monoclinic Na3Cr(AsO4)(CO3) [P21/m, No. 11] / r2SCAN+U / distance to the convex hull 76 meV/atom / D_calc 3.29 g cm⁻³
tetragonal ordered Cs0.5Li0.5Br [P4/nmm, No. 129] / r2SCAN+rVV10 / bulk modulus B0 18 GPa
tetragonal Na2SrNpF8 [I-4m2, No. 119] / r2SCAN shifted to the HSE06 gap / ordinary refractive index at 589 nm 1.48 / index of refraction for c-polarized light (589 nm) 1.49
triclinic ordered InTe0.5S2.5 [P1, No. 1] / r2SCAN+rVV10 / elastic modulus c11 48.0 GPa / elastic modulus c12 21.7 GPa / elastic modulus c13 18.5 GPa / elastic modulus c22 39.2 GPa / elastic modulus c23 14.5 GPa / elastic modulus c33 39.1 GPa
trigonal BaSi2 / r2SCAN meta-GGA / V/N 25.5 Å3/atom [experiment: volume = 25.20 Å³/atom (diffraction)]
orthorhombic Mn5Rh6Ga [Immm, No. 71] / r2SCAN meta-GGA / Mn 3d orbital occupancy per atom 5.5 / normalized first moment of the occupied Mn 3d projected density of states about EF -2.68 eV / Rh 4d orbital occupancy per atom 8.5 / normalized first moment of the occupied Rh 4d projected density of states about EF -2.56 eV / Ga 4s orbital occupancy per atom 1.2 / normalized first moment of the occupied Ga 4s projected density of states about EF -7.21 eV
tetragonal ScTi2Cu4 [I4/mmm, No. 139] / r2SCAN meta-GGA / color coordinate L* 78 / redness (a*) 2 / CIELAB b* 6 / C* value in CIELAB color space 6
monoclinic Ca3CeTh2P6 [C2/m, No. 12] / HSE06 hybrid DFT / computed direct gap Eg^dir 1.26 eV / computed band gap in the presence of spin-orbit coupling 0.91 eV / computed lowest direct energy gap with spin–orbit effects 1.24 eV